Simulation summary

At the r2SCAN meta-GGA level, lithium metaborate in P$\bar{4}$m2, tetragonal shows a magnetic moment per atom of 0.00 μB/atom.

According to r2SCANh, of the electrons alone, at long wavelengths, ZnSnS$_2$ in P6$_3$mc, hexagonal has a refractive index anisotropy (Δn) of 0.039 and an index of refraction (n) of 2.720.

According to r2SCAN meta-GGA, Ba$_3$MgGeN$_4$ in Pnna, orthorhombic has a theoretical density of 5.63 g cm⁻³, a signed distance to the hull of all other phases (positive above) of -25 meV atom⁻¹ and a cohesive energy of 4.20 eV/atom.

According to r2SCAN meta-GGA, Sc$_2$NF$_2$ in P$\bar{3}$m1, trigonal has a G-modulus of 50 GPa and a Young's modulus of 119 GPa.

At the r2SCAN+U level, Na$_4$CaFe$_3$(PO$_4$)$_4$ in P$\bar{1}$, triclinic shows a G-modulus of 46 GPa and a Young's modulus of 118 GPa.

At the r2SCAN+rVV10 level, La3Cu3Bi4 in I-43d shows an E$_{form}$ of -0.78 eV/atom.

At the r2SCAN meta-GGA level, Ta$_3$Nb$_3$Sn$_2$ in Pmm2, orthorhombic shows a G-modulus of 44 GPa and a Young's modulus of 123 GPa.

According to r2SCAN meta-GGA, LiTaFe$_2$Si$_2$ in P$\bar{3}$m1, trigonal has a magnetic moment per atom of 0.00 μB/atom.

Measurements on CuCrS2 (R3m) find a volume of 16.35 Å³/atom (diffraction). At the r2SCAN+rVV10 level, copper chromium disulfide in R3m, rhombohedral shows a mean atomic volume of 16.1 Å^3/atom.

At the r2SCAN meta-GGA level, neighborite (sodium magnesium fluoride) (temperature: 300) shows a c-axis κ$_{lat}$ at room temperature from first-principles Boltzmann transport (r²SCAN) of 3.88 W/mK.

At the r2SCAN, for the best-conducting or the mean polarisation level, Li3MgHf12N16 in Im-3m shows a lowest plasmon resonance energy (max-conductivity or avg. polarization) of 2.02 eV.

At the rev-vdW-DF2 level, Li$_3$Pd$_2$ in R$\bar{3}$m, rhombohedral shows a signed distance to the hull of all other phases (positive above) of 12 meV atom⁻¹ and a total DOS at the Fermi energy of 0.22 per eV per atom.

At the G0W0 with the Wannier-Mott model (from r2SCAN) level, BeAl$_4$Te$_7$ in P2$_1$, monoclinic (remark: with the binding by the Wannier-Mott model) shows a computed optical energy gap from BSE on top of G0W0 of 2.42 eV and a lowest G₀W₀-BSE excitation energy at Q = 0 of 2.49 eV.

Measurements on MgI2 (hexagonal, P-3m1) find a density of 4.43 g/cm³. According to HSE06+D3, MgI2 in Ibam has a computed smallest direct gap of 4.55 eV, a computed band gap in the presence of spin-orbit coupling of 4.27 eV, a theoretical density of 4.10 g cm⁻³ and a signed distance to the hull of all other phases (positive above) of 118 meV atom⁻¹.

According to HSE06 with spin-orbit coupling, RaSn$_2$ in P$\bar{3}$m1, trigonal has a k-space distance between the Weyl points nearest E$_F$ (HSE06) of 0.00 Å⁻¹ and a base-10 logarithm of the electron carrier concentration per cubic centimeter at room temperature, calculated with the HSE06 hybrid functional of 18.6.

At the r2SCAN+U level, HgFe2O4 in Fd-3m (temperature: 300, grain: 50) (remark: without scattering by spins) shows a maximum directional κ$_L$ at room temperature from the r2SCAN+U phonon Boltzmann transport equation of 3.64 W/mK, an average lattice thermal conductivity of the isotopically pure crystal at room temperature (BTE, r2SCAN+U) of 3.65 W/mK, a lattice thermal conductivity along the a axis at room temperature from the Boltzmann transport equation with r2SCAN+U of 3.64 W/mK, a r2SCAN+U phonon thermal conductivity in the b direction at room temperature from the Boltzmann transport equation of 3.64 W/mK and a c-axis lattice thermal conductivity at room temperature from the Boltzmann transport equation with r2SCAN+U of 3.64 W/mK.

According to Boltzmann equation in PET-OMat, on a structure that the potential relaxed and DFT didn't, Ba$_2$U$_3$O$_{11}$ in P3$_1$, trigonal (temperature: 600) has an average fractional linewidth Γ/ω at T = 600 K from the phonon BTE with an ML potential of 34.30 %.

At the r2SCAN meta-GGA level, MnNi$_4$Ga$_2$Al in R$\bar{3}$m, rhombohedral shows a theoretical density of 7.95 g cm⁻³, a signed distance to the hull of all other phases (positive above) of 20 meV atom⁻¹, a cohesive energy of 4.33 eV/atom and a total DOS at the Fermi energy of 0.46 per eV per atom.

At the r2SCAN meta-GGA level, Pt$_2$IrTeSe$_5$ in P2/m, monoclinic (remark: without scattering by electrons) shows a lattice thermal conductivity κ$_a$ at room temperature from r2SCAN BTE calculations of 16.92 W/mK, a κ$_{lat}$,b (300 K, BTE, r2SCAN) of 38.17 W/mK, a c-axis κ$_{lat}$ at room temperature from first-principles Boltzmann transport (r²SCAN) of 4.38 W/mK, a lattice contribution to the thermal conductivity at room temperature (directional average, single isotope per element, r2SCAN + BTE) of 20.14 W/mK and a lattice thermal conductivity along the most conductive direction at room temperature (BTE, r2SCAN) of 38.17 W/mK.

At the HSE06 hybrid DFT level, CdIn$_2$SnP$_4$ in I$\bar{4}$2m, tetragonal shows a computed smallest direct gap of 1.30 eV.

According to GGA-PBEsol, Ni14GaAs in P4/mmm has an average current spin polarisation with electron–phonon scattering alone of 73 %, a largest phonon-limited transport spin polarisation along any direction of 77 %, a magnitude of the mean phonon-limited current spin polarization of 73 % and a phonon-limited resistivity along the most conductive direction at room temperature of 14.10 μΩ·cm.

According to r2SCAN meta-GGA, HfZr$_2$O$_6$ in Imma, orthorhombic has a magnetic moment per atom of 0.00 μB/atom.

At the Meep, on r2SCAN+rVV10 with the gap of HSE06 level, Na$_4$In$_3$AlTe$_8$ in P$\bar{4}$2m, tetragonal shows a 248 nm extinction ratio as a wire-grid polarizer of 40.9 dB and an optical transmission through the wire-grid polarizer (WGP) at 248 nm of 41 %.

According to r2SCAN meta-GGA, KNa$_9$In$_2$O$_8$ in Pnma, orthorhombic has a magnetic moment per atom of 0.00 μB/atom.